First-principles data

formula & symmetry & functional & remark & bulk modulus [GPa] & observed \\
\hline
Ge4STe3 & R-3m & PET-OMAD-S (machine-learned potential) & - & 56 & - \\
MgV2Rh3 & P4/mmm & GGA-PBEsol & - & 181 & - \\
CaRhSn5 & P4/mmm & SevenNet-l3i5 (machine-learned potential) & - & 62 & - \\
MgFePt2 & P4/mmm & EAM (force field) & doubtful: it relaxed to a cell whose proportions differ from the given one's by over 8% & 128 & - \\
Sr2CdP2 & P3m1 & PET-OMat-S (machine-learned potential) & - & 34 & - \\
scandium vanadate & P2/c & GGA-PBEsol & - & 160 & ScVO4 (zircon, I41/amd): bulk modulus 178 GPa (300 K, high-pressure powder XRD) \\
TaWRu4Pt2 & C2/m & PET-MAD-S 1.6 (machine-learned potential) & - & 271 & - \\
HfMoC & Fmmm & PET-OMat-S (machine-learned potential) & - & 228 & - \\
BaTaNO2 & P4mm & SevenNet-0+D3(BJ) (machine-learned potential) & - & 152 & - \\
HfPdGe & P-6m2 & GGA-PBEsol & - & 166 & - \\
Ir2CuAl & P4mm & PET-MAD-S 1.6 (machine-learned potential) & - & 225 & - \\
YTaGa & P4/nmm & SevenNet-l3i5 (machine-learned potential) & - & 90 & - \\
MgP4O8 & P-1 & MACE-MPA-0 (machine-learned potential) & - & 26 & - \\
AuAlS2 & P63/mmc & PBEsol+D3(BJ) & - & 93 & - \\
ScPt2In & Fm-3m & GGA-PBEsol & - & 161 & - \\
Cu2CdGeS2Se2 & Fmm2 & SevenNet-l3i5 (machine-learned potential) & - & 60 & - \\
Cu2SiSe3 & Imm2 & PET-OMAD-S (machine-learned potential) & - & 73 & - \\
MgLa2Al7 & P-4m2 & PET-OMat-S (machine-learned potential) & - & 64 & - \\
NaAgS & F-43m & PBEsol+D3(BJ) & - & 61 & - \\
HfTiCu & P4/mmm & GGA-PBEsol & - & 132 & - \\
CaRhP & P63/mmc & GGA-PBEsol & - & 99 & - \\
MgLaAg2Ga2 & P-3m1 & PET-MAD-S 1.6 (machine-learned potential) & - & 70 & - \\
SnSi9 & I-4 & PET-OMAD-S (machine-learned potential) & - & 81 & - \\
Sr2YScPt4Zn2 & C222 & PET-MAD-S 1.6 (machine-learned potential) & - & 78 & - \\